C2H2N6O4 (P21/c): theory against experiment

Volume
- experiment: 11.47 Å³/atom (293 K, diffraction)
- calculated, rVV10: 10.82 Å³/atom
- calculated, r2SCAN+rVV10: 10.58 Å³/atom
- calculated, r2SCAN+D4: 10.86 Å³/atom
- calculated, r2SCAN+D3(BJ): 10.84 Å³/atom
- calculated, DFT (LDA): 9.866 Å³/atom
- calculated, HSE06+D3(BJ): 11.33 Å³/atom
- calculated, BEEF-vdW: 12.13 Å³/atom